First-principles data

crystal & space group & case & functional & remark & net spin moment [μB/atom] & measured \\
\hline
monoclinic InGaAlVAs$_{4}$ & Pm, #6 & - & PBEsol+SOC & - & 0.25 & - \\
rhombohedral RbReCl$_{6}$ & R$\bar{3}$, #148 & - & DFT (PBEsol) & - & 0.25 & - \\
monoclinic CoNi$_{3}$F$_{4}$Br$_{4}$ & Cm, #8 & - & rVV10 & not the ground state & 0.75 & - \\
kesterite-type copper manganese tin sulfide & - & - & optB86b-vdW & not the ground state & 0.62 & Cu2MnSnS4 (I-42m): saturation moment per atom 0.5875 μB (in a saturating field, 1.4 K, vibrating-sample magnetometry) \\
orthorhombic PtPdCo$_{2}$Ni$_{2}$ & Imm2, #44 & - & AM05 & - & 0.91 & - \\
monoclinic VSeBr & P2$_{1}$/m, #11 & under 2 GPa & r2SCAN+D3(BJ) & - & 0.67 & - \\
NiRe2O8 & P-3m1 & +1% biaxial strain in the (0001) plane & RS-DDH & - & 0.18 & - \\
cubic Mn$_{2}$FeSi & F$\bar{4}$3m, #216 & - & DFT (r2SCAN) & not the ground state; doubtful: the run may have ended in a false, metastable or unconverged electronic or spin state & 1.99 & - \\
cubic BaSrCrTaO$_{6}$ & F$\bar{4}$3m, #216 & - & mTASK & not the ground state & 0.30 & - \\
tetragonal YCoSi & P4/nmm, #129 & - & LDA (VWN) & - & 0.00 & - \\
AcCuF6 & C2/m & - & DFT (PBEsol) & - & 0.00 & - \\
Mn2Fe4AlSn5 & Immm & - & DFT (PBEsol) & - & 0.91 & - \\
monoclinic Ta$_{2}$VMnCo$_{2}$ & C2/m, #12 & - & TASK & doubtful & 0.74 & - \\
tetragonal La$_{2}$MnO$_{4}$ & I4/mmm, #139 & under 16 GPa & r2SCAN+rVV10 & - & 0.00 & - \\
tetragonal VAu & P4/nmm, #129 & - & DFT (PBEsol) & - & 0.20 & - \\
trigonal CaInMnF$_{6}$ & P312, #149 & - & DFT (PBEsol) & - & 0.44 & - \\
FeAu2Rh & I-4m2 & at 4 GPa & rev-vdW-DF2 & - & 0.96 & - \\
RbNiPF6 & P3 & - & DFT (PBEsol) & - & 0.22 & - \\
cubic Mn$_{2}$CoSn & F$\bar{4}$3m, #216 & [111] axis strained by +2.4%, remaining dimensions unchanged & HSE03 & - & 2.34 & unstrained Mn2CoSn (F-43m): saturation moment per atom 0.745 μB (polycrystal, 5 K, SQUID) \\
orthorhombic TaNiCo$_{2}$Cu$_{2}$ & Imm2, #44 & - & TM & - & 0.28 & - \\
tetragonal Sr$_{2}$Fe$_{2}$OS$_{2}$Cl$_{2}$ & I4/mmm, #139 & - & r2SCAN+SOC & - & 0.89 & - \\
monoclinic MnHgCl$_{2}$ & C2/m, #12 & - & WC & - & 0.00 & - \\
monoclinic NiC$_{2}$N$_{2}$SeS & Cm, #8 & uniaxial strain ε = +1.5% along [010] & DFT (r2SCAN) & - & 0.29 & - \\
VZrPtS6 & P3m1 & on the lattice of HfZrPtS6 & HSEsol & - & 0.11 & - \\